Calculated properties

| compound | space group | system | experiment | theory | remark | result |
|---|---|---|---|---|---|---|
| Rb₂CaH₄ | I4/mmm | - | - | DFT-LDA | - | directional harmonic mean hole mass ⟨1/mh*⟩⁻¹ 1.265 m0 |
| In₂TiFCl₄ | P4/mmm | - | - | SevenNet-l3i5 (machine-learned potential) | without LO-TO splitting | maximum zone-center phonon frequency (no LO-TO splitting) 396 cm⁻¹ |
| Cu₃AgTiTe₄ | I222 | (001) in-plane biaxial strain of -1.6% | - | r2SCAN meta-GGA | - | a 5.902 Å; b lattice parameter 6.135 Å; unit cell dimension c 12.21 Å; crystallographic density Dx 6.435 g/cm3; average nearest-neighbor distance 2.577 Å; shortest Ti–neighbor distance in the first coordination shell 2.674 Å |
| chalcopyrite silver indium telluride | - | - | volume = 33.02 Å³/atom (diffraction) | HSE06 hybrid DFT | - | volume per atom 34.2 A^3/atom |